Simulation summary

When NbC (space group P-62m, #189) is calculated with PET-OMAD-S (machine-learned potential), the average volume per atom is 12.0 Å³ per atom. Measurements on NbC (Fm-3m) find a volume of 11.16 Å³/atom (diffraction).
When Zn2Cd2SnTe5 (space group R3m, #160) is calculated with PBEsol+U, the average volume per atom is 33.2 Å³ per atom.
When SrPtMg2Si (space group I4mm) is calculated with DFT (r2SCAN), the average volume per atom is 22.1 Å³ per atom.
When Ca3Ir2Au (space group P4/mmm) is calculated with MACE-MPA-0 (machine-learned potential), the average volume per atom is 21.3 Å³ per atom.
We ran PET-MAD-S 1.6 (machine-learned potential) on ZnSiSb2 (space group I-42d) and found that its average volume per atom is 27.5 Å³ per atom.
When Sn2Ge7Si (space group P1) is calculated with DFT (r2SCAN), the average volume per atom is 24.7 Å³ per atom.
When ZnTa2C (space group R-3m, #166) is calculated with hybrid DFT (HSE06), the average volume per atom is 14.3 Å³ per atom.
We ran DFT (LDA) on AuCuInGaTe4 (space group I-4) and found that its average volume per atom is 28.8 Å³ per atom.
When half-Heusler ScAuSn (space group F-43m) is calculated with AM05, the average volume per atom is 22.0 Å³ per atom. In experiments on it, the volume is 22.04 Å³/atom (diffraction).
When GaLa2Si3 (space group C2, #5) is calculated with SevenNet-0 (machine-learned potential), the average volume per atom is 22.1 Å³ per atom.
When Ni3Sn-type InSc3 is calculated with hybrid DFT (HSE06), the average volume per atom is 23.5 Å³ per atom. In experiments on InSc3 (P63/mmc), the volume is 23.13 Å³/atom (diffraction).
We ran PET-OMAD-S (machine-learned potential) on dolomite CaMgC2O6 (space group R-3) (+1% uniaxial strain along [0001]) and found that its average volume per atom is 10.7 Å³ per atom. When unstrained CaMgC2O6 (R-3) is measured, the volume is 10.65 Å³/atom (diffraction).
When Cu2CaSiS4 (space group I-42m, #121) is calculated with DFT (LDA), the average volume per atom is 18.7 Å³ per atom.
We ran hybrid DFT (HSE06) on K3RbN4F2 (space group Cm, #8) (P = 10 GPa) and found that its average volume per atom is 15.4 Å³ per atom.
We ran DFT-PBEsol on BiInRb2I6 (space group R-3, #148) and found that its average volume per atom is 46.4 Å³ per atom.
When Hf4Ga3Si5 (space group Cm) is calculated with hybrid DFT (HSE06), the average volume per atom is 16.8 Å³ per atom.
We ran DFT-PBEsol on YFrSe2 (space group R-3m, #166) (uniaxial [11-20] strain of -1.6%) and found that its average volume per atom is 31.7 Å³ per atom.
When HfNbSi2C4 (space group P3m1) (-1.5% biaxial strain in the (0001) plane) is calculated with hybrid DFT (HSE06), the average volume per atom is 12.3 Å³ per atom.
We ran WC on LiBO2 (space group I-42d, #122) and found that its average volume per atom is 7.3 Å³ per atom. In experiments on LiBO2 (P21/c), the volume is 9.26 Å³/atom (diffraction).
We ran DFT (r2SCAN) on MgCu3 (space group I4/mmm) and found that its average volume per atom is 12.9 Å³ per atom.
When WTiSi (space group I4mm, #107) is calculated with SevenNet-l3i5 (machine-learned potential), the average volume per atom is 14.7 Å³ per atom.
We ran DFT (LDA) on CdPb5S5Se (space group P3m1, #156) (uniaxial [0001] strain of +2%) and found that its average volume per atom is 24.2 Å³ per atom.
We ran r2SCAN-L on Ag5Pt (space group P-6m2, #187) and found that its average volume per atom is 17.2 Å³ per atom.
When Cu2Ni3Y (space group P6/mmm, #191) is calculated with BEEF-vdW, the average volume per atom is 14.3 Å³ per atom.
We ran DFT (LDA) on BGa4P4Sb (space group R3m, #160) and found that its average volume per atom is 19.4 Å³ per atom.
When CaI2 (space group P42/mnm) is calculated with PET-MAD-S 1.6 (machine-learned potential), the average volume per atom is 42.6 Å³ per atom.
We ran HSE06+D3(BJ) on Sn2ZrS2Se4 (space group P3m1, #156) and found that its average volume per atom is 23.4 Å³ per atom.
When MgTe (space group P42/mnm) (at 0.5 GPa) is calculated with DFT-PBEsol, the average volume per atom is 34.3 Å³ per atom. When MgTe (P63mc) at ambient pressure is measured, the volume is 32.42 Å³/atom (diffraction).
We ran r2SCAN+D3(BJ)-ATM+SOC on Al3CuRu2 (space group P3m1, #156) and found that its average volume per atom is 13.8 Å³ per atom.
We ran SCAN+rVV10 on Ga2At3 (space group I41/amd, #141) ((110)-plane biaxial strain: -0.75%) and found that its average volume per atom is 35.6 Å³ per atom.
When Si4CGe3 (space group Amm2) is calculated with SevenNet-0 (machine-learned potential), the average volume per atom is 18.7 Å³ per atom.
We ran DFT-PBEsol on CdAg2Se4 (space group I41/a, #88) (P = 2 GPa) (remark: doubtful: the cell's symmetry or starting geometry may have kept it from a lower structure) and found that its average volume per atom is 21.4 Å³ per atom.